Crystal & Space group & System & experimental value & Functional & Remark & Result \\
\hline
LaTe$_2$ & C2/m & +1.5% uniaxial strain along [100] & - & DFT (PBEsol) & doubtful & low-frequency dielectric constant 26.2 \\
ThSe$_2$Cl$_2$ & C2/m & - & - & rVV10 & - & formation enthalpy -1.73 eV/atom \\
CaMg2AsP & P3m1 & 3 + 3 superlattice & - & DFT (r2SCAN) & - & crystal density 2.885 g/cc; mean nearest-neighbor separation 2.689 angstrom; a 4.287 angstrom; unit-cell edge length c 21.11 angstrom; average distance from As to its 7 nearest neighbors 2.822 angstrom; average distance from P to its 7 nearest neighbors 2.786 angstrom \\
Ba$_3$SeO$_6$ & R-3 & - & - & DFT (PBEsol) & - & a 6.101 angstrom; unit-cell edge length c 14.45 angstrom; crystal density 6.276 g/cc; mean nearest-neighbor separation 2.077 angstrom \\
Ba$_4$InGa$_5$Si$_2$ & Imm2 & - & - & DFT (r2SCAN) & - & a 4.381 angstrom; lattice constant b 20.68 angstrom; unit-cell edge length c 7.645 angstrom; crystal density 5.125 g/cc; mean nearest-neighbor separation 2.831 angstrom \\
Be$_2$SnZn$_2$Se$_5$ & Imm2 & - & - & optB88-vdW & - & formation enthalpy -0.64 eV/atom \\
Mg$_2$Al$_2$Se$_5$ & P-3m1 & - & - & DFT (LDA) & - & formation enthalpy -1.00 eV/atom \\
VSnS2Se2 & P-3m1 & - & - & r2SCAN+rVV10 & - & formation enthalpy -0.69 eV/atom \\
BeCdO$_2$ & I-42d & at 3 GPa & - & DFT (r2SCAN) & without LO-TO splitting & top zone-centre optical mode 706 1/cm \\
TiGaO$_3$ & R-3 & - & - & DFT (r2SCAN) & without LO-TO splitting & top zone-centre optical mode 675 1/cm \\
PtAg$_2$Zn$_3$ & P4/mmm & - & - & PET-MAD-S 1.6 (machine-learned potential) & - & bulk modulus 102 GPa \\
La$_3$LuO$_6$ & P3m1 & +1.2% uniaxial strain along [0001] & - & HSE06+BSE & doubtful & E$_B$ of the lowest-lying direct exciton 0.573 eV; refractive index at λ = 589 nm from the Bethe–Salpeter equation 2.168 \\
InGaP2 & Cmmm & at 3 GPa & InGaP2 (alloy, F-43m) at ambient pressure: band gap = 1.9 eV (295 K) & hybrid DFT (HSE06) & - & calculated E$_g$^dir 1.902 eV \\
In₂MnCdF₆ & Fm3̄m & in the In₂MnZnF₆ lattice & - & DFT (PBEsol) & - & lowest optical-branch frequency at the BZ center (negative for an imaginary mode) -101.4 1/cm \\
In$_4$Co$_4$BiSb$_3$ & P-43m & - & - & DFT (PBEsol) & - & V/N 19.5 A^3/atom \\
LaAuInGa$_2$ & Imm2 & - & - & DFT (PBEsol) & without LO-TO splitting & top zone-centre optical mode 226 1/cm \\
AlBAs$_2$ & R3m & -3% uniaxial strain along [1-100] & - & CHGNet 0.3.0 (machine-learned potential) & doubtful: it relaxed to a cell whose proportions differ from the given one's by over 8% & V/N 17.9 A^3/atom \\
Ca$_2$PtSe & P4/mmm & - & - & DFT (r2SCAN) & - & V/N 25.5 A^3/atom \\
BaSrHgP$_2$ & Cmc2$_1$ & - & - & DFT (PBEsol) & - & formation enthalpy -0.91 eV/atom \\
MgB$_2$GeN$_4$ & I-42m & -1.2% uniaxial strain along [100] & - & MACE-MPA-0 (machine-learned potential) & - & strain energy per atom 0.816 meV per atom; applied uniaxial stress (σ > 0 for tension) -2.493 GPa \\
Pb2NiF6 & P-3 & on the lattice of Sn2NiF6 & - & DFT (LDA) & - & calculated band gap E$_g$ 0.85 eV \\
Rb$_2$AgRhH$_6$ & P-3m1 & - & - & DFT (r2SCAN) & - & V/N 16.4 A^3/atom \\
ScWN$_3$ & P2$_1$/m & - & - & DFT (r2SCAN) & - & bulk modulus 143 GPa \\
PbInFeF$_6$ & P3m1 & - & - & hybrid DFT (HSE06) & - & crystal density 5.573 g/cc; mean nearest-neighbor separation 2.044 angstrom; a 5.880 angstrom; unit-cell edge length c 4.894 angstrom; average nearest-neighbor distance at the 12-coordinate Pb site 3.123 angstrom \\
NaAuF$_6$ & R-3m & at 1.5 GPa & - & HSE06+BSE & - & E$_B$ of the lowest-lying direct exciton 4.002 eV; excitation energy of the lowest-lying bright excitonic state 3.570 eV \\
BeHgZn2S4 & R3m & - & - & DFT (PBEsol) & - & directionally averaged hole effective mass (harmonic mean) 0.453 m_0; Voigt–Reuss–Hill shear modulus 30.23 GPa; polycrystalline Young's modulus (Hill) 79.93 GPa; elastic constant C$_{11}$ 112.0 GPa; elastic constant C$_{12}$ 49.57 GPa \\
Ba$_3$PtAu$_2$As$_3$ & R32 & - & - & PET-OMat-S (machine-learned potential) & - & formation enthalpy -0.93 eV/atom \\
Pb$_3$Sn$_2$S$_4$Se & R3m & -0.8% biaxial strain in the (0001) plane & - & PET-OMAD-S (machine-learned potential) & - & strain energy per atom 0.539 meV per atom; ⟨σ$_∥$⟩ (tension positive) -0.424 GPa \\
Pt$_4$AgTiCu$_4$ & Pmmm & at 5 GPa & - & hybrid DFT (HSE06) & - & density of states within about 0.2 eV of the Fermi energy 0.306 states/eV per atom \\
Li2Al & C2/m & - & - & DFT (PBEsol) & without LO-TO splitting & top zone-centre optical mode 395 1/cm \\
HfZr$_3$Ga$_4$Sb$_4$ & I4mm & - & - & DFT (LDA) & doubtful: it includes the strain energy of another functional's geometry & formation enthalpy -0.48 eV/atom \\
InAlSb2 & R3m & -0.8% uniaxial strain along [11-20] & - & PET-OMAD-S (machine-learned potential) & - & strain energy per atom 0.407 meV per atom; applied uniaxial stress (σ > 0 for tension) -0.506 GPa \\